Simulation summary

NiPS<sub>3</sub> (C2/m), [100] axis strained by +3%, remaining dimensions unchanged | r2SCAN+rVV10 | net magnetic moment 0.00 μB per atom
Li8SnPbO8 (Amm2) | r²SCAN | volume 10.6 Å³ per atom
LaCoNiAs<sub>2</sub> (P4/nmm) | r²SCAN | lattice constant a 4.217 Å | lattice constant c 9.417 Å | density 8.058 g/cm³ | mean distance to the nearest neighbour 2.544 Å
B1 InP | r2SCAN+D3(BJ) | density of states within about 0.2 eV of the Fermi level 0.489 states/eV per atom | mean Fermi velocity 7.155 10⁵ m/s
Ag12Al5Sn (P-62m) | MACE-MPA-0 (machine-learned potential) | shear modulus (Hill average) 27.25 GPa | Young's modulus (Hill average) 73.71 GPa | elastic constant C11 130.5 GPa | elastic constant C12 70.23 GPa | elastic constant C13 56.81 GPa | elastic constant C33 123.0 GPa
SrMgZnSi<sub>2</sub> (P4/nmm) | r²SCAN | density 3.745 g/cm³ | mean distance to the nearest neighbour 2.676 Å
C<sub>10</sub>H<sub>18</sub>Br<sub>2</sub>N<sub>4</sub>S<sub>2</sub>Sn (P-1), pressure: 1 GPa | PET-OMat-S+D3(BJ) (machine-learned potential) | lowest optical phonon at the zone centre (negative if imaginary) 49.57 cm⁻¹
B19 TiAu (Pmma), at 2.5 GPa | r²SCAN | density of states within about 0.2 eV of the Fermi level 0.679 states/eV per atom | mean Fermi velocity 3.858 10⁵ m/s | spin polarisation near the Fermi level 23.34 % | largest spin moment on one atom 0.866 μB [expt.: TiAu (orthorhombic Pmma) at ambient pressure: ordered moment 0.15 μB (for Ti, neutron diffraction)]
C<sub>14</sub>H<sub>9</sub>I (Pnma), pressure: 3 GPa | rVV10 | lowest optical phonon at the zone centre (negative if imaginary) 22.69 cm⁻¹
CaSiSeO<sub>6</sub> (P312) | HSE | volume 11.0 Å³ per atom
MgZn2O3 (P-3m1), +0.8% biaxial strain in the (0001) plane | HSE | volume 9.8 Å³ per atom
C6H11NO5 (P1) | SevenNet-l3i5+D3(BJ) (machine-learned potential) | shear modulus (Hill average) 9.70 GPa | Young's modulus (Hill average) 24.58 GPa | Poisson's ratio (Hill average) 0.268
Mn<sub>2</sub>Ti<sub>2</sub>CSi<sub>2</sub> (I4/mmm) | r²SCAN (remark: doubtful) | formation energy -0.49 eV per atom
InGaSbAs (Pmm2) | r2SCAN+D4 (remark: doubtful: it includes the strain energy of another functional's geometry) | formation energy -0.27 eV per atom
Mo<sub>3</sub>IrPtAl<sub>3</sub> (P3), P3 atomic arrangement with 58% mixed pairs | HSE03 | theoretical band gap 0.00 eV
TiMoN<sub>2</sub> (P6<sub>3</sub>/mmc) | GGA-PBEsol | density of states within about 0.2 eV of the Fermi level 0.408 states/eV per atom | shear modulus (Hill average) 211.0 GPa | Young's modulus (Hill average) 522.5 GPa | elastic constant C11 559.3 GPa | elastic constant C12 222.2 GPa | elastic constant C13 173.5 GPa